Simulation summary

## GaSc7Y8 in P-6m2
DFT (r2SCAN) results
ρ: 4.03 g cm⁻³
formation energy ΔEcp relative to the most competing phases: 133 meV atom⁻¹
cohesion energy: 3.97 eV/atom
DOS at EF: 0.93 per eV per atom

## InNTm3 in Pm-3m
DFT (r2SCAN) results
E_f: -1.22 eV/atom

## (110)-oriented C4CaCr4 surface in I4/m
DFT (r2SCAN) results
surface formation energy: 1.83 J/m2

## vacancy-ordered double perovskite cesium titanium iodide
Boltzmann transport at a constant relaxation time (r2SCAN's bands fitted to HSE06's, with spin-orbit coupling) results
peak thermoelectric power factor (PF) for electrons at 600 K with a constant relaxation time of 10 fs: 24.0 μW/(cm K²)
doping-optimised n-type power factor along the most favourable axis at 600 K for a 10 fs scattering time: 24.0 μW/(cm K²)
p-type power factor maximised over carrier concentration at 600 K for a 10 fs scattering time: 49.4 μW/(cm K²)
maximum p-type power factor along the best axis at 600 K (τ = 10 fs): 49.4 μW/(cm K²)
electron transport effective mass at 600 K and a carrier density of 10²¹ cm⁻³: 3.41 m_0
n-type Seebeck coefficient S (CRTA, n = 10²¹ cm⁻³, T = 600 K): -169 μV/K

## Lu2MnO6Ti in P21/c
r2SCAN+U results
Λ50 (r2SCAN+U phonon BTE, 300 K): 16.2 nm
four-phonon contribution to the total scattering rate of heat-carrying phonons at 300 K (BTE, r2SCAN+U): 18.4 %

## Cu2Pt5Sn in P4/mmm
DFT (r2SCAN) results
net spin moment: 0.00 μB per atom

## O4SiV in I41/amd
DFT (r2SCAN) results
compression modulus: 225 GPa

## ScRu2Al in P4/mmm, (221) surface
DFT (r2SCAN) results
work function φ: 3.94 eV

## silicon diselenide (SiSe2) in I-42d
DFT (r2SCAN) results
E_f: -0.51 eV/atom
observed: SiSe2 (Ibam): formation enthalpy -180 kJ/mol (298 K, thermochemical tables)

## orthorhombic LaScO3 in Pnma
DFT (r2SCAN) results
ρ: 5.78 g cm⁻³
formation energy ΔEcp relative to the most competing phases: -62 meV atom⁻¹
cohesion energy: 7.12 eV/atom
observed: density 5.786 g/cm³ (perovskite, from unit-cell volume)

## Ag2S3 in C2/c
HSE06, of the electrons alone, at long wavelengths results
linear birefringence: 0.465
optical refractive index: 2.179

## Ba2PdSi3 in Fmmm
DFT (r2SCAN) results
volume per atom: 25.7 Å3/atom

## FeB-type titanium monoboride
DFT (r2SCAN) results
TDDFT absorption depth at 30.4 nm: 10.0 nm
TDDFT absorption depth at 58.4 nm: 12.4 nm
TDDFT reflectance at 30.4 nm: 1.46 %
TDDFT reflectance at 58.4 nm: 24.1 %

## AlRe4Ti5 in P4/mmm
Ziman's formula (on r2SCAN's electron-phonon coupling, with PBEsol's spin-orbit correction) results
(1/ρ)(dρ/dT) of the phonon-limited resistivity at 300 K in r2SCAN with any SOC correction: 0.380 % per K

## CaFe2O12Ti4Zn in Immm
r2SCAN+U results
volume per atom: 10.4 Å3/atom

## ZnSc3N2 in P63/mmc
DFT (r2SCAN) results
compression modulus: 125 GPa